First-principles data

## O2 Sn1 (space group P4₂/nmc, tetragonal)
optB86b-vdW results
average volume per atom: 11.5 Å³/atom
experiment: O2 Sn1 (P42/mnm): volume = 11.92 Å³/atom (diffraction)

## O1 Zr2 (space group P-3m1, trigonal)
WC results
average DOS within approximately ±0.2 eV of the Fermi level: 0.327 states/eV per atom
average Fermi velocity: 4.956 10⁵ m/s

## Ba1 K2 O7 Ta2 (space group I4/mmm, tetragonal)
HSE results
computed direct band gap: 3.859 eV

## Ba2CaB2Se4S2 (space group P-1)
GGA-PBEsol results
lowest zone-center optical phonon frequency (negative if imaginary): 43.07 1/cm
direction-averaged optical dielectric constant: 5.701
direction-averaged n(0): 2.388

## Cs4AsI (space group R-3m)
PET-OMat-S (machine-learned potential) results
average volume per atom: 61.5 Å³/atom

## Pd8 Te1 (space group I4/mmm, tetragonal), -1% uniaxial strain along [001]
HSE results
average DOS within approximately ±0.2 eV of the Fermi level: 0.617 states/eV per atom
strain-induced change in total energy: 0.390 meV/atom
uniaxial stress (+ tensile, − compressive): -0.690 GPa

## TiIrPt2 (space group P4/mmm)
GGA-PBEsol results
elastic stiffness c13: 209.1 GPa
elastic stiffness c33: 449.4 GPa
elastic stiffness c44: 192.9 GPa
unscreened plasma energy averaged over polarisation directions: 4.658 eV
in-plane Drude plasma frequency: 4.387 eV
c-axis Drude plasma frequency: 5.157 eV

## NiCu3 (space group Pm-3m), on the lattice of NiPt3
r²SCAN results
remark: doubtful
lowest zone-center optical phonon frequency (negative if imaginary): 97.18 1/cm

## Ga1 In2 Zr1 (space group I4/mmm, tetragonal), at 1.5 GPa
HSE results
remark: without LO-TO splitting
highest phonon wavenumber at q = 0 (without LO–TO splitting): 198 1/cm

## NbCrN (space group P4/nmm), -2% uniaxial strain along [001]
GGA-PBEsol results
computed band gap: 0.00 eV

## Au2 Ca1 P2 Sr1 (space group P-3m1, trigonal)
PET-MAD-S 1.6 (machine-learned potential) results
remark: without LO-TO splitting
highest phonon wavenumber at q = 0 (without LO–TO splitting): 217 1/cm

## C4 Sn3 Ti1 (space group P3m1, trigonal)
HSE results
computed band gap: 1.49 eV